DFT results

1. K₃ClI₂ (space group P-3m1, No. 164), -1.2% biaxial strain in the (11-20) plane: PBE0 calculated band gap 5.5 eV
2. pyrite-type CuS₂: rSCAN calculated band gap 0.0 eV [experimental value: band gap 0 eV (pyrite, a metal, no gap)]
3. SnSSe (space group P3m1): LDA calculated band gap 0.4 eV [experimental value: SnSSe (alloy, P-3m1): band gap 1.59 eV (nanostructure, diffuse reflectance)]
4. MgSnPbBr6 (space group P312), at 6 GPa: GLLB-SC calculated band gap 2.8 eV
5. Pb2ZrTiO6 (space group I4mm), -2.4% biaxial strain in the (001) plane, other dimensions held: PBE calculated band gap 2.2 eV
6. HfSnO4 (space group P21/m): r2SCAN calculated band gap 3.2 eV
7. GaBAs₂ (space group R3m, No. 160), at 6 GPa: LDA calculated band gap 0.3 eV
8. Ga2CS (space group R3m), -1% uniaxial strain along [0001]: PBE+D3(BJ)+SOC calculated band gap 0.9 eV
9. SnGeSeS3 (space group P1), -1.5% uniaxial strain along [001]: PBEsol calculated band gap 1.7 eV
10. carobbiite (KF), +1% uniaxial strain along [111]: PBEsol calculated band gap 6.1 eV [experimental value: unstrained KF (rocksalt, Fm-3m): band gap 10.7 eV]
11. Sn2PtS3Se3 (space group Cm), +2.4% biaxial strain in the (001) plane: optB88-vdW calculated band gap 0.2 eV
12. ReMoS₃Te (space group P3m1, No. 156): revPBE calculated band gap 0.0 eV
13. La (space group Im-3m): LAK calculated band gap 0.0 eV [experimental value: band gap 0 eV (γ, metallic, no gap)]
14. ordered In₀.₂₅Ga₀.₇₅N (space group P3m1, No. 156), -2.4% uniaxial strain along [0001]: HSE06@PBE calculated band gap 1.6 eV [experimental value: In0.25Ga0.75N (alloy, wurtzite, P63mc): band gap 2.71 eV (film, spectroscopic ellipsometry)]
15. ZrAg₂BaTe₄ (space group Cmm2, No. 35), at 4 GPa: PBEsol calculated band gap 0.7 eV
16. ZrAg (space group Pm-3m): rVV10 calculated band gap 0.0 eV
17. NiCo₃Si₈ (space group Cmmm, No. 65): LAK calculated band gap 0.0 eV
18. BiCl₃, two-dimensional structure, +1.6% uniaxial strain in its plane, at right angles to a shortest lattice vector: HSE06 calculated band gap 4.3 eV
19. Mg₄GeSiO₈ (space group C2/m, No. 12): HSE06@PBE calculated band gap 4.9 eV
20. MoW3S2Se6, sheet: HSE06@PBE calculated band gap 2.0 eV
21. RhMgP₂ (space group R3m, No. 160): PBE calculated band gap 0.0 eV
22. ZrSi2N4 (space group Cc): GFN1-xTB (tight binding) calculated band gap 1.6 eV
23. InAl₃AsBi₃ (space group Cm, No. 8), on the lattice of InAl3AsSb3: r2SCAN calculated band gap 0.0 eV
24. Al₃In₃Sb₃PAs₂ (space group Cm, No. 8), at 2 GPa: mBJ calculated band gap 0.7 eV
25. Sr₃PbF₈ (space group C2/m, No. 12): HSE06@PBE calculated band gap 6.4 eV
26. MnSr₂O₄ (space group I4/mmm, No. 139): PBEsol calculated band gap 0.6 eV
27. MoTi2Cr2N5 (space group R3m): PBE calculated band gap 0.0 eV
28. AlB3N4 (space group P-6m2), at 4 GPa: GFN1-xTB (tight binding) calculated band gap 0.0 eV
29. monoclinic InSe (space group C2/m, No. 12), at 1 GPa: PBE+D3(BJ) calculated band gap 0.3 eV [experimental value: InSe (ε and β) at ambient pressure: band gap 1.25 eV (298 K, direct, approximate)]
30. Ga₂Ag₂TaSc (space group Pmc2₁, No. 26): r2SCAN+rVV10 calculated band gap 0.0 eV
31. Cu₃Ag₂Pt (space group P4mm, No. 99): LDA calculated band gap 0.0 eV
32. SiC (space group P3m1): HSE06@PBE calculated band gap 2.7 eV [experimental value: SiC (6H, P63mc): band gap 3.0 eV (298 K)]